PET-OMat-S (machine-learned potential) run on hexagonal La2FeCuGe2 (lanthanum iron copper germanide) (P-6m2) finished: minimum optical phonon frequency ω_min at the Γ point (imaginary modes negative) = 78.29 cm⁻¹
r2SCAN run on cubic TaGe (tantalum germanide) (F-43m) finished: atomic volume = 24.6 Å^3/atom
r2SCAN0 run on tetragonal Al1 K1 O4 Si1 (I-4) finished: theoretical bandgap energy = 7.44 eV
PBEsol run on trigonal Al1 As3 In5 N3 (P3m1) finished: atomic volume = 20.4 Å^3/atom
HSE06 run on Li2MgHgN2 (R3m) finished: theoretical minimum direct band gap = 0.462 eV, m_h* (harmonic average over directions) = 0.383 m0
PBEsol run on hexagonal intermetallic LaCo (P63/mmc), (0001) plane strained biaxially by -1% finished: density of states N(E) averaged over approximately E_F ± 0.2 eV = 0.727 states/eV per atom, average Fermi velocity = 3.665 10⁵ m/s, electron spin polarization in an energy window around E_F = -7.05 %, maximum site-projected spin moment = 0.658 Bohr magnetons, magnetocrystalline anisotropy energy (positive for an easy axis) = -0.241 meV/atom, MAE density (easy axis if positive) = -1.817 MJ/m³
PBEsol run on tetragonal K1 O1 P2 Rb1 Sc2 (I4mm) finished: enthalpy of formation = -1.53 eV atom⁻¹
PBEsol+SOC run on orthorhombic RuPd3Ni2Si3 (ruthenium palladium nickel silicide) (Amm2) finished: density of states N(E) averaged over approximately E_F ± 0.2 eV = 0.500 states/eV per atom
r2SCAN run on tetragonal intermetallic Y6Ir4AgAu (I4/mmm), constrained to the Y6Cu4AgAu lattice finished: density of states N(E) averaged over approximately E_F ± 0.4 eV = 0.564 states/eV per atom, isotropic shear modulus μ (Hill approximation) = 35.42 GPa, E_Hill = 94.90 GPa, elastic stiffness constant C11 = 153.9 GPa, elastic stiffness constant C12 = 79.50 GPa, elastic stiffness constant C13 = 73.09 GPa
HSE06 run on tetragonal Hg1 Li2 Se4 Si1 (I-42m) finished: theoretical minimum direct band gap = 2.333 eV, m_h* (harmonic average over directions) = 1.550 m0
r2SCAN run on L12 Ni3Fe (Pm-3m) finished: atomic volume = 10.8 Å^3/atom [expt.: volume = 11.14 Å³/atom (diffraction)]
mBJ run on Ca2NiN2 (I4/mmm), +1.2% shear strain between [001] and [110] finished: total magnetic moment per atom = 0.00 Bohr magnetons per atom
BEEF-vdW run on orthorhombic HfNb2P (hafnium niobium phosphide) (Cmcm), at 15 gigapascals finished: density of states N(E) averaged over approximately E_F ± 0.2 eV = 0.469 states/eV per atom
PBEsol run on tetragonal Cs2AgBr7 (cesium silver bromide) (I4/mmm), constrained to the Rb2AgBr7 lattice (remark: doubtful) finished: m_h* (harmonic average over directions) = 0.239 m0
PET-OMAD-S (machine-learned potential) run on trigonal Al1 As1 In5 P5 (P3m1) finished: atomic volume = 25.0 Å^3/atom
r2SCAN run on Hg3Cu7 (C2/m), +1.5% uniaxial strain along [001] finished: a-axis lattice constant = 14.02 angstrom, b = 3.903 angstrom, lattice constant c = 5.484 angstrom, crystallographic density D_x = 12.03 g cm⁻³, average distance from each atom to its closest neighbor = 2.619 angstrom, shortest Hg–neighbor distance in the first coordination shell = 2.628 angstrom
AM05 run on monoclinic Al3 Ga1 P2 Sb2 (Cm), (001) plane strained biaxially by +3% (remark: doubtful: the gap is so narrow that the bands may be crossed or inverted) finished: theoretical bandgap energy = 0.12 eV
PBEsol run on cubic NbVCl6 (niobium vanadium chloride) (Fm-3m) finished: total magnetic moment per atom = 0.24 Bohr magnetons per atom
r2SCAN+rVV10 run on CSe2 (P42/mnm), at 4.5 GPa finished: a-axis lattice constant = 4.932 angstrom, lattice constant c = 5.547 angstrom, crystallographic density D_x = 4.183 g cm⁻³, average distance from each atom to its closest neighbor = 1.683 angstrom, shortest Se–neighbor distance in the first coordination shell = 1.683 angstrom, d_max from Se to its first coordination shell = 1.683 angstrom
HSE06 run on orthorhombic Ag1 Sb1 Se1 (Pnma), under uniaxial strain of -1.6% in the [001] direction finished: d_max from Sb to its first coordination shell = 2.886 angstrom
MACE-MPA-0 (machine-learned potential) run on trigonal CsMnFeCl6 (cesium manganese iron chloride) (P-31m) finished: atomic volume = 32.6 Å^3/atom
r2SCAN run on monoclinic intermetallic CoIn (C2/m) finished: avg. NN distance at the In site (6 neighbors) = 2.697 angstrom
SevenNet-l3i5 (machine-learned potential) run on V3Re3Sb2 (R32) finished: enthalpy of formation = 0.05 eV atom⁻¹
mBEEF run on Sn3Ti3C4Ge2 (P3m1), at 1 GPa finished: density of states N(E) averaged over approximately E_F ± 0.4 eV = 0.460 states/eV per atom
r2SCAN run on hexagonal intermetallic Y2HfCu6 (P6/mmm) finished: atomic volume = 17.0 Å^3/atom
TPSS run on tetragonal intermetallic ZrNbPt2Pd4 (P4/mmm) finished: density of states N(E) averaged over approximately E_F ± 0.2 eV = 0.912 states/eV per atom
HSE06 run on monoclinic Pt4AgPdGe2 (platinum silver palladium germanide) (Cm) finished: atomic volume = 15.5 Å^3/atom
LDA run on trigonal intermetallic CoPtNi (P3m1), (11-20) plane strained biaxially by +3% finished: total magnetic moment per atom = 0.91 Bohr magnetons per atom
GW (G₀W₀@HSE06) run on rhombohedral SrLa2SnO6 (strontium lanthanum tin oxide) (R-3) finished: theoretical minimum direct band gap = 6.380 eV
PBEsol run on cubic Ba2RuZnO6 (barium ruthenium zinc oxide) (Fm-3m) (remark: not the ground state) finished: density of states N(E) averaged over approximately E_F ± 0.2 eV = 0.518 states/eV per atom, electron spin polarization in an energy window around E_F = 86.78 %, maximum site-projected spin moment = 1.024 Bohr magnetons
PBEsol run on Co2Ni (P-3m1), on the lattice of Co2Pt finished: total magnetic moment per atom = 1.36 Bohr magnetons per atom
SevenNet-l3i5+D3(BJ) (machine-learned potential) run on tetragonal SnH8 (tin hydride) (I-4m2), at 1 gigapascals finished: atomic volume = 13.9 Å^3/atom